Calculated properties

tetragonal BaSr$_2$Sn$_3$O$_9$ (space group P4/mmm), +1.6% uniaxial strain along [110]
functional: PET-OMAD-S (machine-learned potential)
average volume per atom: 13.7 Å^3/atom

tetragonal BaPbHf$_2$O$_6$ (space group P4/mmm)
functional: r2SCAN meta-GGA
average volume per atom: 14.3 Å^3/atom

MgZnO2 (space group R3m)
functional: DFT (PBEsol)
average volume per atom: 11.9 Å^3/atom

GeSi3O8 (space group C2), +0.8% biaxial strain in the (001) plane
functional: DFT-LDA
average volume per atom: 13.9 Å^3/atom

hexagonal SrIn$_2$ (space group P6$_3$/mmc), -1% uniaxial strain along [1-100]
functional: DFT (PBE)
average volume per atom: 30.4 Å^3/atom

hexagonal Pd$_2$Si (space group P6$_3$/mmc), at 6 GPa
functional: DFT (PBE)
average volume per atom: 14.0 Å^3/atom
measured: Pd2Si (P-62m) at ambient pressure: volume = 13.94 Å³/atom (diffraction)

trigonal Ta$_2$CN (space group P3m1)
functional: DFT (PBE)
average volume per atom: 13.6 Å^3/atom

hexagonal Pd$_4$InGe (space group P$\bar{6}$m2)
functional: PET-MAD-S 1.6 (machine-learned potential)
average volume per atom: 15.8 Å^3/atom

hexagonal VNbC$_2$ (space group P$\bar{6}$m2), -2% biaxial strain in the (0001) plane
functional: DFT (PBE)
average volume per atom: 10.0 Å^3/atom

tetragonal Mn$_6$RuPdN$_2$ (space group P4/mmm)
functional: SevenNet-l3i5 (machine-learned potential)
average volume per atom: 11.8 Å^3/atom

SnPbSi6 (space group R3m)
functional: GFN1-xTB (tight binding)
average volume per atom: 24.6 Å^3/atom

simple cubic Bi (space group Pm$\bar{3}$m)
functional: r2SCAN meta-GGA
average volume per atom: 34.5 Å^3/atom
measured: Bi (R-3m): volume = 35.38 Å³/atom (diffraction)

cubic Ta$_2$ReRu (space group Fm$\bar{3}$m)
functional: vdW-DF-C09
average volume per atom: 15.8 Å^3/atom

orthorhombic TiSiO$_4$ (space group Cmmm), -0.75% uniaxial strain along [100]
functional: MACE-MPA-0+D3(BJ) (machine-learned potential)
average volume per atom: 9.1 Å^3/atom

tetragonal Al$_5$P$_4$As (space group I$\bar{4}$)
functional: r2SCAN meta-GGA
average volume per atom: 20.9 Å^3/atom

Ni3Cu3Sn2 (space group R-3m), at 10 GPa
functional: DFT (PBEsol)
average volume per atom: 12.6 Å^3/atom

rhombohedral Zn$_2$SeTe (space group R3m), +2.4% biaxial strain in the (0001) plane
functional: Stillinger-Weber (force field)
average volume per atom: 26.3 Å^3/atom

monoclinic Zn$_3$P$_2$O$_8$ (space group C2/c)
functional: MACE-MPA-0 (machine-learned potential)
average volume per atom: 13.8 Å^3/atom
measured: volume = 12.80 Å³/atom (diffraction)

orthorhombic MnFeNiO$_4$ (space group Imma), at 7.5 GPa
functional: CHGNet 0.3.0 (machine-learned potential)
average volume per atom: 10.4 Å^3/atom

B20 MnSi
functional: DFT (PBEsol)
average volume per atom: 11.2 Å^3/atom
measured: volume = 11.82 Å³/atom (diffraction)

VMo3S6Se2 (space group Pm)
functional: r2SCAN+D3(BJ)
average volume per atom: 18.3 Å^3/atom

trigonal Pt$_3$NbS$_4$Se$_4$ (space group P3m1)
functional: PBE+D3(BJ)
average volume per atom: 19.0 Å^3/atom

orthorhombic Pb$_2$TiSnO$_6$ (space group Pmm2), +1.5% biaxial strain in the (001) plane
functional: DFT-LDA
average volume per atom: 12.9 Å^3/atom

tetragonal BaTiO$_3$ (space group P4mm)
functional: DFT (PBE)
average volume per atom: 13.5 Å^3/atom
measured: volume = 12.85 Å³/atom (diffraction)